Crystal; Space group; Case; Theory; Remark; Calculated lowest direct band-gap energy E_dir [eV]; expt.
zincblende AlN; -; (1 1 0) slab, 4.6 Å thick layer; HSE06@PBE; -; 3.405; AlN (F-43m): smallest direct gap 5.93 eV (film, spectroscopic ellipsometry)
BiSb3Se2Te4; Cm; sheet, 1 layer; hybrid DFT (HSE06); -; 1.361; -
CsSbO2; C2/c; (0 0 1) slab, 7.1 Å thick layer; DFT-PBEsol; -; 2.466; -
α-ScHO2; Pnma; (0 1 0) slab, 6.5 Å thick layer; DFT-PBE; -; 4.247; -
SnSi2Ge3; Imm2; (0 1 0) slab, film thickness: 18.2 Å, termination: H; GLLB-SC; -; 0.889; -
In3PAsSb; Imm2; -; DFT (r2SCAN); doubtful: the gap is so narrow that the bands may be crossed or inverted; 0.093; -
ordered GaAs0.4Sb0.6; R3m; (11-20) slab, 4.3 Å thick layer; DFT-PBE; -; 1.396; -
scrutinyite-type SnO2; -; (0 0 1) slab, 7.9 Å thick layer; HSE06@PBE; -; 2.158; SnO2 (Pbcn): band gap 3.74 eV (film, optical transmission)